Computed values

WNbO4 (Cmmm), (001)-plane biaxial strain: +3% by r2SCAN meta-GGA => computed band gap 0.00 eV
SnPtS4 (C2/m), P = 1 GPa by PBE+D3(BJ) => computed band gap 0.42 eV
Al3As2Sb (P3m1) by DFT (PBE) => K_0 60 GPa
RbPbI2Br (P4/mmm) by PET-OMat-S (machine-learned potential) => G_VRH 6.65 GPa, E_VRH 17.58 GPa, maximum zone-centre vibrational frequency of the computational cell 77.28 cm⁻¹, energy relative to the Pmmm phase -10.08 meV atom⁻¹
GaNbC2 (P63mc) by r2SCAN meta-GGA => hole effective mass m_h* harmonically averaged over directions 0.712 mₑ
2H-copper indium oxide by DFT (PBE) => atomic volume 14.1 A^3/atom; vs experimental value: CuInO2 (R-3m): volume = 13.60 Å³/atom (diffraction)
TaNbO5 (Pm), (010)-plane biaxial strain: +1.2% by SevenNet-0+D3(BJ) (machine-learned potential) => E(ε) − E(0) 5.570 meV atom⁻¹, direction-averaged in-plane stress σ_ip (positive for tension) 4.755 GPa
Re2N3F3 (C2) by DFT (PBEsol) => atomic volume 12.6 A^3/atom
rock-salt neodymium monoselenide (Fm-3m) by HSE06 hybrid DFT => maximum site-projected spin moment 2.966 Bohr magnetons; vs experimental value: ordered moment = 1.57 μB (cubic, for Nd, 4.2 K)
Cu3Al3N2F6 (P-4m2), P = 8 GPa by DFT (PBE) => atomic volume 10.1 A^3/atom
marcasite-type iron diselenide (Pnnm), uniaxially strained by +1.5% along [001] by GW (G0W0 from PBE) (remark: doubtful) => computed minimum direct band gap 0.743 eV
SiBr3 (C2/m), +2.25% shear strain between [100] and [010] by CHGNet 0.3.0+D3(BJ) (machine-learned potential) => lowest optical-branch frequency at the BZ center (negative for an imaginary mode) 10.06 cm⁻¹
Zr3SiGe2O12 (P2) by DFT (PBE) => formation energy -2.60 eV per atom
W4As3Te2I3 (Pm) by PBE+D3(BJ) => average nearest-neighbor distance ⟨d_NN⟩ 2.635 Å, lattice parameter a 6.033 Å, lattice parameter b 3.442 Å, lattice parameter β (conventional cell) 91.83 degrees
MnFeCo2 (P4mm), uniaxially strained by -1% along [100] by WC (remark: doubtful) => N(E) within ~0.2 eV of E_F 1.380 states/eV per atom, mean magnitude of the group velocity on the Fermi surface 2.666 10⁵ m/s, spin polarisation near the Fermi level -18.65 %, maximum site-projected spin moment 1.829 Bohr magnetons, E(ε) − E(0) 1.425 meV atom⁻¹, σ_uniaxial (tensile > 0) -3.963 GPa
Ga3SbSeTe5 (Cm) by PET-OMat-S (machine-learned potential) => formation energy -0.20 eV per atom
half-Heusler LuAuSn by optB88-vdW => formation energy -0.74 eV per atom
Sb2SSeI2 (Pmn21), -2% biaxial strain in the (001) plane by PBEsol+D3(BJ) => conduction-band effective mass 0.26 mₑ
ordered CdSe0.8Te0.2 (Imm2) by Stillinger-Weber (force field) => atomic volume 28.9 A^3/atom
α-AgSbS2 (C2/c) by HSE06 hybrid DFT => computed band gap 2.10 eV; vs experimental value: band gap = 1.7 eV (miargyrite)
fluorite-type PtSn2 (Fm-3m) by PBE+SOC => computed band gap 0.00 eV
LaZnSbO (P4/nmm) by DFT-LDA (remark: doubtful) => N(E) within ~0.2 eV of E_F 0.035 states/eV per atom
ordered Cs0.5Rb0.5Ag2I3 (Amm2), under uniaxial strain of +2.4% in the [010] direction, other dimensions fixed by DFT (PBEsol) => average nearest-neighbor distance ⟨d_NN⟩ 2.979 Å, shortest bond length from I to its first coordination sphere 2.776 Å, longest I bond length in the first coordination shell 2.928 Å
Mg6N2PSb (P4/mmm), uniaxially strained by -3.6% along [110] by PBE+D3(BJ) => computed band gap 1.03 eV